First-principles data

Compound & Symmetry & Case & Theory & Remark & Calculated band gap [eV] & expt. \\
\hline
HgSb2S2Cl2 & C2/m & - & HSE & doubtful: it relaxed to a cell whose proportions differ from the given one's by over 8% & 1.89 & - \\
BiSb3S3Te3 & Pm & sheet, 1 layer & HISS+SOC & - & 1.19 & - \\
Ag$_2$CdSnSe$_4$ & Fmm2, No. 42 & - & r²SCAN-L & doubtful: so small a gap may close between the k-points & 0.05 & - \\
Hf3NbAl2C2 & P3m1 & - & HSE & - & 0.00 & - \\
Pt2Ag & P-3m1 & - & HISS & - & 0.00 & - \\
RaO & - & (11-20) film, around 12 angstroms thick, outermost radium swapped out for strontium & HSE & - & 2.46 & - \\
Mg2ZnSi & - & (010) film, about 8 Å thick (on the ordered crystal's own axes) & OFR2 & - & 0.00 & - \\
MgHg$_2$STe$_2$ & P1, No. 1 & - & HISS & - & 1.21 & - \\
AgNiO$_2$ & C2/m, No. 12 & (100) slab, 5.2 Å thick film & HSE & - & 1.41 & - \\
Nb$_7$Rh$_6$ & R-3m, No. 166 & (10-11) slab, 8.9 Å thick film & r²SCAN+SOC & - & 0.00 & - \\
MgCdZnSeS$_2$ & C2, No. 5 & - & GGA-PBEsol & - & 1.61 & - \\
BeZnGe$_2$As$_4$ & I-4, No. 82 & (100) slab, 11.0 Å thick film & HISS & - & 1.50 & - \\
Pd$_4$Au$_5$ & I4/mmm, No. 139 & (100) slab, 4.3 Å thick film & HSE & - & 0.00 & - \\
InB$_2$NSb$_2$ & Cm, No. 8 & - & DFT-LDA & - & 0.00 & - \\
C40 VSi$_2$ & P6$_2$22, No. 180 & (11-20) slab, 7.5 Å thick film & HISS & - & 0.00 & bulk VSi2 (P6222): band gap 0 eV (a metal, no gap) \\
Sc$_4$Rh$_2$Ga & R-3m, No. 166 & (0001) slab, 14.5 Å thick film & HISS & - & 0.00 & - \\
TaMoN & Cm & (010) surface, 5.9 Å film & HSE & - & 0.00 & - \\
CaAl2Te4 & I422 & (100) surface, 16.0 Å film & HSE & - & 2.39 & - \\
Cs$_2$CdPb & Cmcm, No. 63 & - & DFT-LDA & doubtful: the gap is so narrow that the bands may be crossed or inverted & 0.04 & - \\
Sb$_2$SSe$_2$ & Cm, No. 8 & - & HSE06+D3(BJ) & - & 0.70 & Sb2SSe2 (alloy, Pnma): band gap 1.25 eV (nanostructure, optical absorption) \\
PtAu$_8$Ag$_6$ & R-3, No. 148 & (10-11) slab, 11.7 Å thick film & HSE & - & 0.00 & - \\
BaFeO6I & P312 & - & HSE12s & not the ground state & 3.78 & - \\
ordered LaP$_{0.8}$As$_{0.2}$ & Immm, No. 71 & (010) slab, 12.0 Å thick film & HSE & - & 0.17 & - \\
HfTi2Se & Cmcm & - & HISS & - & 0.00 & - \\
Sc$_2$Co$_2$RhSn$_2$ & Cm, No. 8 & - & r²SCAN & - & 0.00 & - \\
Li$_2$ZnHfS$_4$ & P-42m, No. 111 & - & HSE & - & 3.09 & - \\
GaAlNAs & P222$_1$, No. 17 & (110) slab, 10.7 Å thick film & DFT-LDA & doubtful: the gap is so narrow that the bands may be crossed or inverted & 0.07 & - \\
Pd$_5$Te & C2/m, No. 12 & - & HSEsol & - & 0.00 & Pd5Te (phase not stated): band gap 0 eV (a metal, no gap) \\
Hf$_2$CSn & R3m, No. 160 & - & HSE & - & 0.00 & - \\
β-GaS & P63/mmc & - & DFT-LDA & - & 1.35 & band gap 2.5 eV \\
PbCdSn$_2$Te$_4$ & C2/m, No. 12 & - & HISS & - & 0.37 & - \\
α-MgCl$_2$ & - & - & evGW0@PBEsol & - & 8.36 & band gap 9.2 eV \\